Computed values

When orthorhombic potassium sodium gallium phosphide (K2NaGaP2) in Ibam, No. 72 ([010] axis strained uniaxially by -1.5%) is calculated with GGA-PBE, the length of lattice vector a is 6.688 Å, the cell length b is 14.41 Å, the unit-cell parameter c is 6.457 Å, the density is 2.485 g/cm3, the ⟨dNN⟩ is 2.804 Å and the shortest center-to-vertex distance in the P coordination polyhedron is 2.478 Å. Measurements on K2NaGaP2 (Ibam) find a = 6.613, b = 14.49, c = 6.401 Å (diffraction, on the paper's own axes). Measurements on unstrained K2NaGaP2 (orthorhombic, Ibam) find a density of 2.521 g/cm³ (X-ray density).

When rhombohedral barium scandium zirconium oxide (BaSc2ZrO6) in R32, No. 155 is calculated with GGA-PBE, the length of lattice vector a is 5.733 Å, the unit-cell parameter c is 14.29 Å, the density is 5.077 g/cm3 and the ⟨dNN⟩ is 2.071 Å.

We ran GGA-PBE on monoclinic AlGa2BAs4 in Pm, No. 6 (external pressure of 3 GPa) and found that its length of lattice vector a is 5.505 Å, its cell length b is 3.826 Å, its unit-cell parameter c is 7.718 Å, its density is 4.872 g/cm3, its ⟨dNN⟩ is 2.273 Å and its shortest center-to-vertex distance in the B coordination polyhedron is 2.092 Å.

When tetragonal potassium lanthanum titanium oxide (K2La2Ti3O10) in I4/mmm, No. 139 is calculated with GGA-PBE, the length of lattice vector a is 3.908 Å, the unit-cell parameter c is 30.05 Å, the density is 4.772 g/cm3 and the ⟨dNN⟩ is 2.082 Å. When it is measured, a = 3.877, c = 29.824 Å (Ruddlesden-Popper type).